DFT results

Ta2AgLiO6 (R3, #146); DFT (PBEsol) (remark: doubtful: it includes the strain energy of another functional's geometry); heat of formation -2.45 eV per atom
SnCuAg2 (P3m1, #156), at 7.5 GPa; r2SCAN meta-GGA; lattice parameter a 2.987 Å; c-axis lattice parameter 8.713 Å; theoretical density 9.815 g/cm³; avg. NN distance rNN 2.692 Å; shortest Ag–neighbor distance in the first coordination shell 2.623 Å; maximum first-shell bond length around silver 2.987 Å
BeLiP (P4/nmm, #129), +1.5% equibiaxial strain in (001), other strain components zero; DFT (PBE); static εr 16.5
Ru8SiGe3 (P-6m2); DFT (PBE); magnetic moment 0.27 μ_B/atom
YN (P-6m2, #187); DFT (PBEsol); heat of formation -1.41 eV per atom; vs measured: YN (Fm-3m): formation enthalpy = -71 kcal/mol (298 K)
ZnTiO3 (Pm-3m), at 8 GPa; PET-OMAD-S (machine-learned potential); lowest zone-centre optic mode frequency (negative when imaginary) -267.1 1/cm
Rb2S3 (Cmc2_1, #36), constrained to the K2S3 lattice; DFT (PBE) (remark: doubtful); directionally averaged hole effective mass (harmonic mean) 2.263 m_0
NbNa3O8 (I-42m, #121); DFT (PBE) (remark: doubtful); average electron effective mass 2.41 m_0
Sn11Ga (Cm, #8), -2.4% (001) biaxial strain; DFT (PBEsol); mean atomic volume 25.5 Å³ per atom
Mn3MoSr4O12 (P4/mmm, #123); PBE+U; heat of formation -2.59 eV per atom
Sn5Ge3O8 (Cm, #8); r²SCAN+rVV10 (remark: doubtful: the cell's symmetry or starting geometry may have kept it from a lower structure); calculated minimum direct energy gap 1.907 eV
TaGe2 (P6222), +1.5% uniaxial strain along [0001]; optB88-vdW; mean atomic volume 16.9 Å³ per atom; vs measured: unstrained TaGe2 (P6222): volume = 15.79 Å³/atom (diffraction)
MgPbS2 (R3m, #160), at 2 GPa; DFT-LDA; calculated minimum direct energy gap 1.535 eV
HfO2 (P4_2/nmc, #137), -2% (001) biaxial strain; MACE-MPA-0 (machine-learned potential); mean atomic volume 10.9 Å³ per atom; vs measured: unstrained HfO2 (P21/c): volume = 11.53 Å³/atom (diffraction)
PtRuW6 (P4/mmm, #123); DFT (PBEsol); calculated band gap 0.00 eV
KNaH2Te2 (Pm), +2.4% uniaxial strain along [010]; DFT (PBE); lattice parameter a 4.620 Å; cell length b 5.550 Å; c-axis lattice parameter 6.986 Å; theoretical density 3.002 g/cm³; avg. NN distance rNN 2.169 Å; shortest Na–neighbor distance in the first coordination shell 3.243 Å
In4NPAs2 (P1), Cm order with 54% unlike pairs; AM05; mean atomic volume 24.4 Å³ per atom
NbRuO4 (Cmmm, #65); PW91; magnetic moment 0.05 μ_B/atom
RuTiBa2O6 (P4/mmm, #123), -1.5% (001) biaxial strain; TPSS (remark: doubtful); magnetic moment 0.11 μ_B/atom
Cr6PAs5 (R32); r2SCAN meta-GGA; density of states N(E) averaged over approximately EF ± 0.4 eV 0.469 states/eV per atom; spin polarisation near the Fermi level 34.33 %; maximum local spin moment 2.838 μ_B
W5Ti2 (Fmmm, #69), uniaxially strained by +1% along [100]; EAM (force field); mean atomic volume 16.4 Å³ per atom
Ir3NdB2 (P6/mmm, #191), uniaxially strained by -2.4% along [11-20]; DFT-LDA; density of states N(E) averaged over approximately EF ± 0.2 eV 2.070 states/eV per atom; spin polarisation near the Fermi level 84.79 %; maximum local spin moment 3.193 μ_B
Cd2BaPSb (P3m1, #156); DFT (PBEsol); mean atomic volume 28.3 Å³ per atom
rock salt CaS (Fm-3m, #225), at 0.5 GPa; HSE06@PBE; calculated band gap 3.58 eV; vs measured: CaS (Fm-3m) at ambient pressure: band gap = 4.41 eV